Q: What does DFT (PBEsol) give for orthorhombic AlNbO$_4$ (Cmmm)?
A: The longitudinal speed of sound in a polycrystal is 8.761 km/s, the transverse speed of sound in a polycrystal is 4.904 km/s and the elastic Debye temperature is 746.6 K.

Task: estimate the DFT (PBEsol) result for cubic NiP$_2$.
Answer: longitudinal speed of sound in a polycrystal 7.736 km/s, transverse speed of sound in a polycrystal 4.535 km/s and elastic Debye temperature 635.0 K

Q: What does DFT (PBEsol) give for monoclinic ordered BaIn$_{0.5}$Al$_{1.5}$ (Cm)?
A: The longitudinal speed of sound in a polycrystal is 4.103 km/s, the transverse speed of sound in a polycrystal is 2.557 km/s and the elastic Debye temperature is 278.6 K.

Task: estimate the DFT (PBEsol) result for Cs2AgAuTiS4 (C222).
Answer: longitudinal speed of sound in a polycrystal 3.205 km/s, transverse speed of sound in a polycrystal 1.819 km/s and elastic Debye temperature 202.2 K

Q: What does DFT (PBEsol) give for Y2ZnIn3 (Cm)?
A: The longitudinal speed of sound in a polycrystal is 4.256 km/s, the transverse speed of sound in a polycrystal is 2.512 km/s and the elastic Debye temperature is 291.0 K.

Task: estimate the SevenNet-0 (machine-learned potential) result for Lu4NO3 (Pm-3m).
Answer: longitudinal speed of sound in a polycrystal 4.555 km/s, transverse speed of sound in a polycrystal 2.430 km/s and elastic Debye temperature 346.0 K

Task: estimate the DFT (PBEsol) result for monoclinic In$_8$SnPb (C2/m).
Answer: longitudinal speed of sound in a polycrystal 2.644 km/s, transverse speed of sound in a polycrystal 0.970 km/s and elastic Debye temperature 110.4 K

Q: What does DFT (PBEsol) give for orthorhombic BaSrBiInS$_5$ (Cmc2$_1$)?
A: The longitudinal speed of sound in a polycrystal is 3.847 km/s, the transverse speed of sound in a polycrystal is 2.107 km/s and the elastic Debye temperature is 237.8 K.

Q: What does DFT (PBEsol) give for Si (Ia-3) (at 6 GPa)?
A: The longitudinal speed of sound in a polycrystal is 8.521 km/s, the transverse speed of sound in a polycrystal is 4.776 km/s and the elastic Debye temperature is 616.3 K.
As measured, Si (Fd-3m) at ambient pressure has a longitudinal speed of sound of 8430 m/s and a transverse speed of sound of 5.32 km/s (298 K, quasi-isotropic). As measured, Si (Ia-3) at ambient pressure has a Debye temperature of 517 K (polycrystal, calorimetric, low-temperature heat capacity).

Task: estimate the DFT (LDA) result for rhombohedral Sn$_2$SiGeSe$_6$ (R3).
Answer: longitudinal speed of sound in a polycrystal 3.679 km/s, transverse speed of sound in a polycrystal 1.748 km/s and elastic Debye temperature 204.1 K

Q: What does DFT (PBEsol) give for monoclinic Sr$_2$Ca$_2$MgCdAs$_2$Sb$_2$ (Cm)?
A: The longitudinal speed of sound in a polycrystal is 4.005 km/s, the transverse speed of sound in a polycrystal is 2.316 km/s and the elastic Debye temperature is 250.4 K.

Task: estimate the MACE-MPA-0 (machine-learned potential) result for cubic Co$_2$GaGe (Fm$\bar{3}$m).
Answer: longitudinal speed of sound in a polycrystal 5.305 km/s, transverse speed of sound in a polycrystal 2.378 km/s and elastic Debye temperature 349.6 K

Q: What does PET-OMAD-S (machine-learned potential) give for cubic Cs$_2$LiAlCl$_6$ (Fm$\bar{3}$m)?
A: The longitudinal speed of sound in a polycrystal is 3.410 km/s, the transverse speed of sound in a polycrystal is 1.883 km/s and the elastic Debye temperature is 214.2 K.

Task: estimate the SevenNet-0 (machine-learned potential) result for cubic Fe$_7$Mn (Im$\bar{3}$m).
Answer: longitudinal speed of sound in a polycrystal 4.705 km/s, transverse speed of sound in a polycrystal 2.614 km/s and elastic Debye temperature 387.2 K

Q: What does DFT (PBEsol) give for monoclinic Hf$_2$ZrVN$_2$ (Pm)?
A: The longitudinal speed of sound in a polycrystal is 5.757 km/s, the transverse speed of sound in a polycrystal is 3.188 km/s and the elastic Debye temperature is 439.0 K.

Task: estimate the DFT (PBEsol) result for monoclinic Nb$_2$TaMo$_3$ (P2/m).
Answer: longitudinal speed of sound in a polycrystal 5.562 km/s, transverse speed of sound in a polycrystal 2.702 km/s and elastic Debye temperature 356.4 K

Task: estimate the DFT (LDA) result for antifluorite Mg$_2$Ge.
Answer: longitudinal speed of sound in a polycrystal 6.016 km/s, transverse speed of sound in a polycrystal 3.754 km/s and elastic Debye temperature 448.6 K
In experiments on it, the Debye temperature is 492 K (single crystal, from elastic constants).

Task: estimate the DFT (PBEsol) result for orthorhombic ScTi (Pmma).
Answer: longitudinal speed of sound in a polycrystal 5.764 km/s, transverse speed of sound in a polycrystal 3.136 km/s and elastic Debye temperature 385.2 K

Task: estimate the DFT (PBEsol) result for monoclinic Y$_6$AsPSe$_4$ (C2/m).
Answer: longitudinal speed of sound in a polycrystal 5.116 km/s, transverse speed of sound in a polycrystal 2.905 km/s and elastic Debye temperature 338.0 K

Task: estimate the DFT (PBEsol) result for orthorhombic CuSbS (Pmn2$_1$).
Answer: longitudinal speed of sound in a polycrystal 4.296 km/s, transverse speed of sound in a polycrystal 1.926 km/s and elastic Debye temperature 242.6 K

Q: What does DFT (r2SCAN) give for monoclinic ordered In$_{0.25}$Ga$_{0.75}$N (Cm)?
A: The longitudinal speed of sound in a polycrystal is 6.876 km/s, the transverse speed of sound in a polycrystal is 3.806 km/s and the elastic Debye temperature is 544.9 K.

Q: What does DFT (PBEsol) give for tetragonal Li$_2$HfZnIn$_2$ (I4mm)?
A: The longitudinal speed of sound in a polycrystal is 3.740 km/s, the transverse speed of sound in a polycrystal is 2.237 km/s and the elastic Debye temperature is 283.8 K.

Task: estimate the DFT (PBEsol) result for triclinic Na$_2$InSbIBr$_5$ (P1).
Answer: longitudinal speed of sound in a polycrystal 2.388 km/s, transverse speed of sound in a polycrystal 1.113 km/s and elastic Debye temperature 115.4 K

Task: estimate the hybrid DFT (HSE06) result for tetragonal Lu$_3$ScZn$_2$In$_2$ (I4mm).
Answer: longitudinal speed of sound in a polycrystal 3.724 km/s, transverse speed of sound in a polycrystal 2.111 km/s and elastic Debye temperature 247.2 K